Simulation summary

WC gives a (100) slab of Pd2Al [#62] (film 8.1 angstroms in thickness) a calculated band gap of 0.00 eV.

DFT-r2SCAN predicts that a (10-10) slab of SrMgAg2In2 [#164] (film 12.3 angstroms in thickness) has a calculated band gap of 0.00 eV.

DD-r2SCANH predicts that antiferrodistortive strontium titanate has a calculated band gap of 3.60 eV. Experimentally, it has a band gap of 3.25 eV (perovskite, single crystal, 8 K, time-gated photoluminescence).

DFT-HSE06 gives DyCuAs2 [#129] a calculated band gap of 0.00 eV.

DFT-PBEsol predicts that Ti8AgPdZn2 [#139] has a calculated band gap of 0.00 eV.

HISS predicts that the (110) surface of V3Ru [Fm-3m] (8.4 Å film) has a calculated band gap of 0.00 eV.

HSE12 gives CrAsSe [P213] a calculated band gap of 1.98 eV.

HISS predicts that a film, in (010) orientation, of HfCo6Zn5 (roughly 12 Å in thickness, a {110} face of the cubic parent, outermost zinc substituted with lithium) has a calculated band gap of 0.00 eV.